According to r2SCAN+rVV10, SrAu2InSn (space group Imm2, orthorhombic) has a density of states within about 0.2 eV of the Fermi level of 0.411 states/eV per atom. According to HSE06, Pb4SnTe5 (space group C2/m, monoclinic) has a calculated smallest direct gap of 0.927 eV. Measurements on Pb0.8Sn0.2Te (alloy, Fm-3m) find a band gap of 0.21 eV (300 K, p-type, electrolyte contact, near-surface region, capacitance-voltage extrapolation). According to r²SCAN, CdBe3S3Se (space group Pmm2) (-3% uniaxial strain along [100]) has a lowest optical phonon at the zone centre (negative if imaginary) of 66.53 cm⁻¹. According to HSE06, K2UO4 (space group I4/mmm) has a volume of 17.8 Å³/atom. Experiment gives it a volume of 17.62 Å³/atom (diffraction). According to r²SCAN, Be2CdHgTe4 (space group I-4) has a lowest optical phonon at the zone centre (negative if imaginary) of 40.38 cm⁻¹. According to HSE06, ordered Ge0.5Si5.5C (space group R3m, rhombohedral) (-2.4% [0001] uniaxial strain, lateral dimensions fixed) has a calculated band gap of 0.00 eV. At the HISS level, Nb4InGaC2 (space group P-6m2) shows a density of states within about 0.2 eV of the Fermi level of 0.348 states/eV per atom. At the r²SCAN level, Be2Zn3CdS4Te2 (space group P1) shows an energy of formation of -0.79 eV/atom. At the HSE06 level, scheelite ScVO4 (+1.5% biaxial strain parallel to (001)) shows a calculated band gap of 4.07 eV. When unstrained ScVO4 (I41/amd) is measured, the optical gap is 3.49 eV (77 K, lowest band of the luminescence excitation spectrum). According to LDA, RbCa2Cl5 (space group Immm, orthorhombic) (+3.6% [010]/[100] shear strain) has a lowest optical phonon at the zone centre (negative if imaginary) of 50.30 cm⁻¹. At the HSE06 level, NaCl-type CdS (+1% uniaxial strain parallel to [111]) shows a calculated band gap of 0.93 eV. As measured, unstrained CdS (phase not stated) has a band gap of 2.4 eV (bulk crystal). At the MACE-MPA-0 (machine-learned potential) level, Ba4SnSiO8 (space group Pm) shows a highest zone-centre vibration of the computed cell of 814.1 cm⁻¹. At the WC level, ZnScInSSe3 (space group P1, triclinic) shows a calculated band gap of 1.91 eV. At the r²SCAN level, LaPtTe (space group P-6m2, hexagonal) shows a density of states within about 0.2 eV of the Fermi level of 0.749 states/eV per atom, a mean Fermi velocity of 3.545 10⁵ m/s, a Drude plasma energy (mean over directions) of 3.463 eV, a Drude plasma energy (in the basal plane) of 3.030 eV, a Drude plasma energy (along c) of 4.198 eV and a resistivity times mean free path, ρλ (mean over directions) of 16.84 10⁻¹⁶ Ω m². At the HSE06 level, ZrTiZn (space group I4mm, tetragonal) shows an elastic Debye temperature of 396.9 K. At the GFN1-xTB (tight binding) level, AlP (space group P42/mnm) (-3% biaxial strain in the (100) plane) shows a volume of 21.8 Å³/atom. At the r2SCAN+rVV10 level, MnGe2I6 (space group C2/m, monoclinic) (in the MgGe2I6 lattice) shows a mean distance to the nearest neighbour of 2.945 Å and a mean distance from the Mn site to its 6 nearest neighbours of 2.915 Å. At the rev-vdW-DF2 level, Ti2HfN3 (space group Immm, orthorhombic) shows a volume of 10.3 Å³/atom. At the HSE12 level, Pt2AgZn (space group Pmm2, orthorhombic) shows a density of states within about 0.2 eV of the Fermi level of 0.253 states/eV per atom and a mean Fermi velocity of 10.27 10⁵ m/s. According to r²SCAN, V2Ru3Zn (space group P4/mmm) (-0.8% uniaxial strain along [001]) has a density of states within about 0.2 eV of the Fermi level of 0.628 states/eV per atom, an energy relative to the unstrained cell of 0.728 meV/atom and a uniaxial stress, positive in tension of -2.141 GPa. According to LDA, Rb2CaCd2Te4 (space group C2/m) has a calculated band gap of 1.14 eV. According to PBEsol, Sn2GeSi (space group C2) has a volume of 27.4 Å³/atom. At the HSE06 level, Cu4TiSe4 (space group I-42m, tetragonal) (in the Cu4TiS4 lattice) shows a calculated band gap of 2.04 eV. In experiments on Cu4TiSe4 (cubic, sulvanite-related 2x2x2 superstructure, F-43c), the band gap is 1.15 eV (film, spectroscopic ellipsometry). At the HISS level, AlSbAs2 (space group Cm, monoclinic) shows a density of states within about 0.2 eV of the Fermi level of 0.165 states/eV per atom. At the HISS level, AgCuF6 (space group R-3, rhombohedral) (-1.2% biaxial strain parallel to (11-20)) shows a net moment of 0.00 μB/atom. At the r²SCAN level, BaMg2Ge2 (space group I4/mmm, tetragonal) shows an energy of formation of -0.56 eV/atom. At the r²SCAN level, RuRhAu2 (space group F222, orthorhombic) shows a calculated band gap of 0.00 eV. At the r2SCAN+rVV10 level, Si5C (space group P3m1) (+0.8% biaxial strain in the (0001) plane) shows a volume of 16.9 Å³/atom. According to PET-MAD-S 1.6 (machine-learned potential), TiPtSi (space group F-43m, cubic) (+1% biaxial strain parallel to (001)) has a mean lattice thermal conductivity at 300 K of 34.43 W/(m K), a lattice thermal conductivity across the c axis at 300 K of 34.71 W/(m K), a lattice thermal conductivity along the c axis at 300 K of 33.87 W/(m K) and a mean lattice thermal conductivity at 300 K with a single isotope of each element of 35.68 W/(m K). According to PBEsol, ordered AgAlS0.5Te0.5Se (space group C2, monoclinic) (remark: without LO-TO splitting) has a top optical phonon of 405 cm-1. At the optB88-vdW level, Ni5Sn (space group R32, rhombohedral) shows a density of states within about 0.2 eV of the Fermi level of 1.300 states/eV per atom. At the MACE-MPA-0 (machine-learned potential) level, CaS2 (space group Immm, orthorhombic) shows a volume of 23.7 Å³/atom.